Calculated properties

With HSE12, we obtain for Heusler ZrPd₂In a volume of 17.7 Å³/atom.
Calculations on MgZr3C in Pm-3m with HSE06 yield a volume of 19.2 Å³/atom.
With rVV10, we obtain for rhombohedral SnSb₂Te₄ in R3̄m (+1.2% biaxial strain in the (0001) plane) a volume of 34.4 Å³/atom. Experimentally, unstrained SnSb2Te4 (R-3m) has a volume of 31.94 Å³/atom (diffraction).
Calculations on orthorhombic BaMnNiSbAs in C222₁ with r²SCAN yield a volume of 23.6 Å³/atom.